Ti3Nb3Al2C4 (P-3m1) was studied in PET-OMat-S (machine-learned potential), where its atomic volume equals 13.3 Å3/atom.

Within PBE+D3(BJ), WMoS₂Se₂ (No. 156) ((0001) biaxial strain, ε = +1.5%) is found to have a cell length a of 3.262 Å, a c of 12.34 Å, a density of 7.330 g/cm3, a mean nearest-neighbour (NN) spacing of 2.458 Å, a minimum distance from Se to its nearest neighbors of 2.534 Å and a longest Se bond length in the first coordination shell of 2.541 Å.

HfZr₅N₆ (No. 187) ((11-20) biaxial strain, ε = -1.2%) was studied in PET-OMat-S (machine-learned potential), where its atomic volume equals 11.9 Å3/atom.

IrCo3Si4 (R3) was studied in HSE03, where its calculated band gap E_g equals 0.00 eV.

Mg₆ZnS₇ (No. 166) (under uniaxial strain of +2% in the [0001] direction) was studied in r2SCAN+D3(BJ), where its m_h* (harmonic average over directions) equals 0.968 m0.

Within DFT (PBE), HgZrH₆ (No. 166) (remark: doubtful: it includes the strain energy of another functional's geometry) is found to have a formation energy of 0.06 eV per atom.

Experiment gives unstrained ZrTiO4 (alloy, Pbcn) a band gap of 3.65 eV (diffuse reflectance at room temperature). zirconium titanate (ZrTiO₄) (No. 115) (fixed GeTiO₄ cell) was studied in DFT (PBEsol), where its calculated E_g (direct) equals 2.632 eV.

Within DFT (r2SCAN), SbVO₄ (No. 65) (remark: doubtful: it includes the strain energy of another functional's geometry) is found to have a formation energy of -2.03 eV per atom.

Ta₃TiSi₈ (No. 21) (under uniaxial strain of +2.4% in the [010] direction) was studied in DFT (PBEsol), where its calculated band gap E_g equals 0.00 eV.

Within DFT (r2SCAN), K₃TaBi₂O₉ (No. 123) (fixed K₃TaNb₂O₉ cell) (remark: doubtful) is found to have a near-Fermi-level density of states (DOS, window half-width ≈ 0.4 eV) of 0.070 states/eV per atom.

Zn₂SSe (No. 115) was studied in Stillinger-Weber (force field), where its energy per atom referenced to the P3m1 structure equals -0.43 meV/atom.

Within DFT (PBEsol), a sheet of WMoS3Se (+1.6% uniaxial strain in its plane, at right angles to a shortest lattice vector, other dimensions held) is found to have a calculated band gap E_g of 1.72 eV.